## monoclinic HfCd3Mg3O8 (space group C2/m)
PBEsol results
remark: doubtful
static relative permittivity: 24

## cubic SnGaNi (space group F-43m)
r2SCAN results
unit-cell parameter a: 5.912 angstrom
theoretical density: 7.945 g/cm^3
mean nearest-neighbour (NN) spacing: 2.560 angstrom

## orthorhombic Ag2Se
r2SCAN results
unit-cell parameter a: 4.449 angstrom
lattice constant b: 7.067 angstrom
c-axis lattice parameter: 7.674 angstrom
theoretical density: 8.112 g/cm^3
mean nearest-neighbour (NN) spacing: 2.657 angstrom
measured: a = 4.336, b = 7.072, c = 7.779 Å (powder, 300 K, synchrotron XRD, on the paper's own axes), density = 8 g/cm³

## tetragonal GaInSb2 (space group P-4m2)
HSE06 results
enthalpy of formation: -0.2 eV/atom

## MnZn3Te4 (space group P-42m)
LDA results
magnetic moment: 0.0 μB per atom

## hexagonal WSi2, ε_biax = +2% in the (10-10) plane
optB88-vdW results
remark: without LO-TO splitting
top zone-centre optical mode: 385 1/cm
measured: WSi2 (I4/mmm): highest zone-centre phonon = 450 cm⁻¹ (film, Raman scattering)

## hexagonal InAuBa (space group P-6m2)
PBEsol results
remark: without LO-TO splitting
top zone-centre optical mode: 135 1/cm

## CsCl-type AlFe
GW (G0W0@PBEsol) results
density of states within about 0.2 eV of the Fermi energy: 1.166 states/eV per atom
DOS spin polarization near E_F: -77.46 %

## Al4NP2As (space group Amm2)
PBE0 results
theoretical energy gap: 0.6 eV

## monoclinic GaRbBr3 (space group C2/m)
r2SCAN results
one-third of the trace of the high-frequency dielectric tensor: 2.867
n_∞ (orientational average): 1.693

## monoclinic KCsAs2O4 (space group C2)
r2SCAN results
remark: without LO-TO splitting
top zone-centre optical mode: 706 1/cm

## hexagonal LaSH (space group P63/mmc)
LDA+U+SOC results
directionally averaged hole effective mass (harmonic mean): 0.983 m_0